{"formula": "Mg2SbN3", "sg": "Aem2", "xc": "r²SCAN", "V/N [Å3/atom]": 14.2}
{"formula": "rhombohedral Cs2RbAg3Sb2", "sg": "#166", "xc": "r²SCAN", "V/N [Å3/atom]": 37.0}
{"formula": "rhombohedral Mn3GaC", "sg": "#166", "observed": "Mn3GaC (Pm-3m): volume 11.83 Å³/atom (diffraction)", "xc": "GGA-PBE", "V/N [Å3/atom]": 11.2}
{"formula": "orthorhombic KIrPtB2", "sg": "#43", "xc": "GGA-PBE", "V/N [Å3/atom]": 15.6}